{"compound": "Heusler TiCo2Al", "lab value": "saturation moment per atom = 0.185 μB", "method": "AM05+SOC", "magnetic moment per atom [Bohr magnetons per atom]": 0.21}
{"compound": "tetragonal FePt3", "space_group": "P4/mmm, #123", "lab value": "FePt3 (disordered fcc, Fm-3m): saturation moment per atom = 1 μB (disordered by cold working, low temperature)", "method": "r2SCAN-L", "magnetic moment per atom [Bohr magnetons per atom]": 0.00}